DFT results

HSE06+D3 predicts that C5 N4 (R3c) (at p = 1.5 GPa) has a unit-cell parameter a of 8.566 Å, a unit-cell parameter c of 11.22 Å, a calculated density of 1.622 g/cm³, a ⟨dNN⟩ of 1.183 Å, a minimum first-shell distance around C of 1.146 Å and a first-shell C bond distance (max.) of 1.476 Å. As measured, C5 N4 (R3c) at ambient pressure has a = 9.062, c = 11.625 Å.

OFR2 predicts that C4 Nb1 Ta1 Ti2 (P4mm) has an atomic volume of 10.7 Å3/atom.

rVV10 predicts that Br1 I3 Nb2 O2 (P1) (remark: doubtful) has a hole effective mass (harmonic mean over directions) of 3.546 m_0.

SevenNet-l3i5 (machine-learned potential) predicts that Hg1 Se1 Te3 Zn3 (Pmm2) (+2.25% shear, axes [100] and [010]) has a minimum optical phonon frequency ω_min at the Γ point (imaginary modes negative) of 26.53 cm^-1.